Calculated properties

platinum telluride PtTe [R-3m]
functional: r2SCAN+D3(BJ)
remark: without LO-TO splitting
ω_max(Γ): 178 1/cm
observed: PtTe (R-3m): highest zone-centre phonon 185.1 cm⁻¹ (film, Raman)

HfZrGeP [R3m]
functional: GGA-PBEsol
elastic constant C13: 123.2 GPa
elastic constant C33: 187.8 GPa
elastic constant C44: 105.9 GPa
unscreened plasma energy averaged over polarisation directions: 3.846 eV
ab-plane unscreened plasma frequency: 3.508 eV
Drude plasma frequency for light polarized along c: 4.445 eV

Hf2TiRu3Fe3Sn3 [Imm2]
functional: r²SCAN
wavenumber of the lowest-lying optical phonon at the Brillouin zone centre (negative if imaginary): 117.7 1/cm

w-BN [P63mc], -2.4% uniaxial strain along [1-100]
functional: HSE06+BSE
EB of the lowest-lying direct exciton: 0.443 eV
index of refraction n at a wavelength of 589 nm accounting for electron-hole attraction: 2.191
observed: unstrained BN (hBN, P63/mmc): exciton binding energy 149 meV, or 0.149 eV (single crystal, optical absorption and cathodoluminescence); unstrained BN (phase not stated): refractive index 2.1 (long-wavelength electronic limit)

Y-Sc-Al-Sn compound YSc3Al4Sn4 [Cm]
functional: DFT-LDA
calculated band-gap energy: 0.00 eV

CuAu-ordered GaAlN2 [P-4m2], at 5 GPa
functional: r2SCAN+D3(BJ)
average volume per atom: 10.6 A^3/atom

Mg2SnGeS6 [R3]
functional: MS2
CBM effective mass: 0.21 mₑ

chalcopyrite silver aluminium selenide, uniaxially strained by +1% along [100]
functional: r²SCAN
c lattice constant: 10.87 Å
theoretical density: 4.929 g/cm^3
average nearest-neighbor distance ⟨dNN⟩: 2.465 Å
d_min(Ag–first shell): 2.667 Å
largest Ag–ligand distance in the first coordination shell: 2.669 Å
avg. transverse strain εT: -0.412 %
observed: unstrained AgAlSe2 (I-42d): c = 10.83 Å (powder X-ray diffraction); unstrained AgAlSe2 (chalcopyrite, I-42d): density 5.07 g/cm³ (X-ray)

In2Ga6Se7S [P3m1], +1% biaxial strain in the (0001) plane, other dimensions held
functional: r2SCAN+D3(BJ)
calculated minimum direct energy gap: 1.013 eV

cesium thallium bismuth fluoride CsTl2BiF6 [R3]
functional: HSE
calculated minimum direct energy gap: 5.522 eV

B2 FeV
functional: r²SCAN
remark: doubtful
electronic density of states near the Fermi level (within about 0.2 eV): 0.871 states/eV per atom
⟨vF⟩: 3.692 10⁵ m/s
degree of spin polarisation around EF: 22.49 %
largest on-site spin moment: 2.506 μB
observed: ordered moment 0.91 μB (for Fe, ordered alloy, average Fe moment)

cerium cobalt silicide CeCoSi3 [Fmm2]
functional: r²SCAN
remark: doubtful: a label or description may not fit the structure that was computed
cell length a: 5.791 Å
b-axis length: 5.796 Å

Co-Cu-In compound CoCu2In2 [P3m1]
functional: GGA-PBEsol
wavenumber of the lowest-lying optical phonon at the Brillouin zone centre (negative if imaginary): 97.81 1/cm

strontium thorium silver sulfide Sr2ThAg2S5 [C2/m]
functional: GGA-PBEsol
average volume per atom: 23.3 A^3/atom

Pb2CdI6 [P-31m]
functional: rev-vdW-DF2
remark: doubtful
CBM effective mass: 0.62 mₑ

SrInGeH [P3m1]
functional: vdW-DF3-opt2
enthalpy of formation: -0.44 eV atom⁻¹

Rh-Sn compound RhSn2 [I4/mcm]
functional: GGA-PBEsol
wavenumber of the lowest-lying optical phonon at the Brillouin zone centre (negative if imaginary): 91.57 1/cm

Co-Ni-Cd compound CoNi2Cd3 [P4/mmm]
functional: GGA-PBEsol
average volume per atom: 14.3 A^3/atom

Ca4BiSeSI [I-4m2]
functional: DFT-LDA
remark: doubtful
hole effective mass (harmonic mean over directions): 0.482 mₑ

BaSiF6 [R-3m], +3% uniaxial strain along [0001]
functional: GGA-PBEsol
calculated band-gap energy: 7.51 eV

Mn-Co-Al compound MnCo2Al3 [P4/mmm]
functional: GGA-PBEsol
average volume per atom: 11.6 A^3/atom

BaAl2O4 [P6322], +5.4% shear strain between [1-100] and [0001]
functional: r2SCAN+D3(BJ)-ATM
remark: without LO-TO splitting
ω_max(Γ): 952 1/cm

Zr-Pd-Zn-Al compound Zr2Pd4ZnAl [P-3m1]
functional: HSEsol
calculated band-gap energy: 0.00 eV

francium palladium hydride Fr2PdH6 [Fm-3m], at 3 gigapascals
functional: PBEsol+D3(BJ)
static dielectric constant κ: 5.5

CdB2PbO6 [R-3]
functional: GAM
one-third of the trace of the high-frequency dielectric tensor: 4.218
long-wavelength index of refraction (isotropic average): 2.054
signed birefringence (nε − nω): -0.257

chromium molybdenum vanadium nitride Cr2MoVN4 [P3m1], ε_biax = +1.6% in the (0001) plane
functional: MACE-MPA-0 (machine-learned potential)
strain energy per atom: 7.288 meV/atom
mean in-plane stress σ∥ (positive = tensile): 7.897 GPa

Mg2Pb2SeTe3 [P-4m2]
functional: AM05
calculated band-gap energy: 1.08 eV

Al5N2P2Sb [R3m]
functional: GGA-PBEsol
average volume per atom: 17.1 A^3/atom

half-Heusler ZrRhSb, +1.5% biaxial (110) strain at constant perpendicular cell length
functional: SCAN+rVV10
calculated minimum direct energy gap: 2.093 eV

V-Ga compound VGa [Cmcm], ε_biax = -1.5% in the (001) plane
functional: DFT-LDA
electronic density of states near the Fermi level (within about 0.2 eV): 0.516 states/eV per atom
⟨vF⟩: 2.891 10⁵ m/s
strain energy per atom: 4.845 meV/atom
mean in-plane stress σ∥ (positive = tensile): -4.113 GPa

calcium lanthanum telluride CaLa2Te3 [P-3m1]
functional: GGA-PBEsol
wavenumber of the lowest-lying optical phonon at the Brillouin zone centre (negative if imaginary): 73.53 1/cm

ordered Cd0.5Hg0.5O [P4/mmm]
functional: GGA-PBEsol
average volume per atom: 13.5 A^3/atom
observed: Cd0.5Hg0.5O (C2/m): volume 15.04 Å³/atom (diffraction)